compound & symmetry & method & result & measured \\
\hline
CoO$_6$PdTe & No. 163 & r²SCAN+U shifted to the HSE06 gap & n(E ⊥ c) at 589 nm 2.66; refractive index for 589 nm light polarised parallel to the c-axis 2.35 & - \\
BaAgAuGa2 & Imm2 & r2SCAN & CIE L* 84; a* 4; yellowness (b*) 5; C*$_{ab}$ 6 & - \\
Ag-In-Al compound AgIn$_2$Al & No. 160 & r2SCAN & Im ε$_{inter}$ at ħω = 0.5 eV 140; Im ε$_{inter}$ at ħω = 0.75 eV 88; Im ε$_{inter}$ at ħω = 1 eV 56; Im ε$_{inter}$ at ħω = 1.25 eV 40; Im ε$_{inter}$ at ħω = 1.5 eV 35; Im ε$_{inter}$ at ħω = 2 eV 30 & - \\
lanthanum sulfide (La$_2$S$_3$) & No. 11 & r²SCAN+rVV10 & cell volume per atom 27.1 A^3/atom & La2S3 (Pnma): volume = 25.78 Å³/atom (diffraction) \\
C12H6Br2Cu2FeN8 & C2/c & r²SCAN+rVV10 & N 2p orbital occupancy per atom 3.4; barycentre of the filled part of the N 2p band referenced to the valence band edge E$_v$ -5.40 eV; H 1s orbital occupancy per atom 0.6; barycentre of the filled part of the H 1s band referenced to the valence band edge E$_v$ -7.45 eV; Br 4p orbital occupancy per atom 4.9; barycentre of the filled part of the Br 4p band referenced to the valence band edge E$_v$ -3.64 eV & - \\
yttrium copper phosphide (YCu$_3$P$_2$) & No. 164 & r2SCAN & Cu–P nearest-neighbor distance 2.34 Å; NN Cu–Cu separation 2.52 Å; Y–P nearest-neighbor distance 2.85 Å & - \\
BaMg2N2 & I4/mmm & r2SCAN & mean Bader charge on barium atoms 1.37 e; mean Bader charge on magnesium atoms 1.64 e; mean Bader charge on nitrogen atoms -2.33 e & - \\
Y4PtSe3 & I4/mmm & r2SCAN & average interband dielectric loss factor ε″ over the 800–2500 nm band 14 & - \\
GdO$_{12}$Sb$_5$ & No. 166 & r2SCAN & electron band mass 15.00 m_e & - \\
yttrium ruthenium silicide (YRu$_4$Si$_2$) & No. 136 & r2SCAN & Im ε$_{inter}$ at ħω = 0.5 eV 77; Im ε$_{inter}$ at ħω = 0.75 eV 47; Im ε$_{inter}$ at ħω = 1 eV 37; Im ε$_{inter}$ at ħω = 1.25 eV 33; Im ε$_{inter}$ at ħω = 1.5 eV 33; Im ε$_{inter}$ at ħω = 2 eV 34 & - \\
La4AlTe3 & P2/c & r²SCAN+rVV10 & density of states at the Fermi level 0.39 per eV per atom & - \\
YNi4Zn & Cmmm & r2SCAN & worst-axis ρ$_{0λ}$ 12.2 ×10⁻¹⁶ Ω m² & - \\